- Ag3Bi (space group Pmmn), on the lattice of Ag3Sb: MACE-MPA-0 (machine-learned potential) lowest optical phonon at the zone centre (negative if imaginary) 43.34 cm⁻¹
- alpha-rhombohedral boron, under an applied pressure of 5 GPa: r2SCAN change in volume -2.211 %
- orthorhombic InCu2 (space group Cmcm): r2SCAN lattice constant a 8.804 Å, lattice constant b 4.741 Å, lattice constant c 4.305 Å, density 8.943 g/cm³, mean distance to the nearest neighbour 2.581 Å, shortest distance from In to its first shell of neighbours 2.697 Å
- orthorhombic ordered Hf0.5Ti0.5Si (space group Amm2): PBEsol phonon-limited resistivity at 300 K 14.2 μΩ cm
- orthorhombic ZnCdMg2Te2Se2 (space group Pmm2): HSE06 formation energy -0.94 eV/atom
- VPt2 (space group Cmcm): PBEsol formation energy -0.53 eV/atom; vs experimental value: VPt2 (Immm): formation enthalpy = -111.6 kJ/mol (direct synthesis calorimetry at 1473 K)
- tetragonal RuBaSb (space group P4/nmm): MACE-MPA-0 (machine-learned potential) volume 28.5 Å³/atom
- tetragonal SnZrBa2O6 (space group I4/m): r2SCAN formation energy -3.12 eV/atom
- Ca8Zn3Ag (space group P422): HSE06 density of states within about 0.4 eV of the Fermi level 0.650 states/eV per atom
- monoclinic HgTi2Cl4 (space group C2/m): LDA formation energy -1.54 eV/atom
- tetragonal Rh2TaMg (space group P4/mmm): OFR2 formation energy -0.53 eV/atom
- tetragonal PtMn2Ge (space group P4/mmm): HSE03 calculated band gap 0.00 eV
- orthorhombic Cu3Ba2S5 (space group Cmmm), +1% equibiaxial strain in (001): r2SCAN lowest optical phonon at the zone centre (negative if imaginary) 34.92 cm⁻¹
- tetragonal SnAg2Mg (space group P4/mmm): HSE06 formation energy -0.12 eV/atom
- monoclinic ZnCdMg2Te4 (space group Cm), uniaxial [010] strain of +1.5%, laterally clamped: r2SCAN energy relative to the unstrained cell 1.411 meV/atom, uniaxial stress, positive in tension 0.903 GPa
- tetragonal ordered Ga0.6In0.4Bi (space group I-4m2): PET-OMAD-S (machine-learned potential) elastic constant C44 21.54 GPa, Poisson's ratio (Hill average) 0.320, longitudinal speed of sound in a polycrystal 2.829 km/s, transverse speed of sound in a polycrystal 1.455 km/s, elastic Debye temperature 149.6 K
- trigonal Zn2Ni2NbTi (space group P-3m1), uniaxial [1-100] strain of +2%, laterally clamped: r2SCAN lowest optical phonon at the zone centre (negative if imaginary) 102.4 cm⁻¹
- cubic SnWV6 (space group Pm-3), at the lattice parameters of V6WGe: HSE12 calculated band gap 0.00 eV
- tetragonal Au3Pd (space group I4/mmm): PET-OMat-S (machine-learned potential) formation energy -0.10 eV/atom; vs experimental value: Au3Pd (alloy, Fm-3m): formation enthalpy = -32 kJ/mol (298 K, direct reaction calorimetry)
- orthorhombic GaIn2Zn3Pd3Rh3 (space group Cmm2): PBEsol volume 14.6 Å³/atom
- cubic AuNb3 (space group Pm-3n), +0.5% equibiaxial strain in (110): HSE06 volume 17.7 Å³/atom; vs experimental value: unstrained AuNb3 (Pm-3n): volume = 17.56 Å³/atom (diffraction)
- trigonal Cd3LuY2 (space group P-3m1): PET-OMat-S (machine-learned potential) shear modulus (Hill average) 27.15 GPa, Young's modulus (Hill average) 70.16 GPa, highest zone-centre vibration of the computed cell 135.0 cm⁻¹, energy of mixing from YCd and LuCd in the Pm-3m structure 0.685 meV/atom, Poisson's ratio (Hill average) 0.292, longitudinal speed of sound in a polycrystal 3.537 km/s
- V5Cu (space group Cmmm): HSE06 density of states within about 0.2 eV of the Fermi level 0.674 states/eV per atom
- trigonal SnGaSb (space group P-3m1): MS1 formation energy -0.03 eV/atom
- Sn3Ge2Si (space group P3m1): PBEsol elastic Debye temperature 275.1 K
- tetragonal ZnHg2CdTe4 (space group P-4m2), -1% equibiaxial strain in (110): GAM lowest optical phonon at the zone centre (negative if imaginary) 20.97 cm⁻¹
- rhombohedral AgCu3YMg (space group R3m): PBEsol volume 16.2 Å³/atom
- orthorhombic MnPdSrGe2 (space group F222): HISS net magnetic moment 0.88 μB/atom
- orthorhombic GaBiTe3 (space group Cmc2_1): r2SCAN+D3(BJ) lowest optical phonon at the zone centre (negative if imaginary) 15.53 cm⁻¹
- orthorhombic molybdenum diphosphide (space group Cmc2_1), -1.5% [100] uniaxial strain: PBEsol+DMFT largest lasting moment of a d shell in the paramagnet 0.012 μB, largest instantaneous moment of a d shell 1.702 μB, mass enhancement of the quasiparticles 1.081
- Au5Zn (space group P2/m): BEEF-vdW density of states within about 0.4 eV of the Fermi level 0.290 states/eV per atom
- orthorhombic CdAuCsSe2 (space group Cmme), +1.5% equibiaxial strain in (001): WC energy relative to the unstrained cell 0.862 meV/atom, mean in-plane stress, positive in tension 0.336 GPa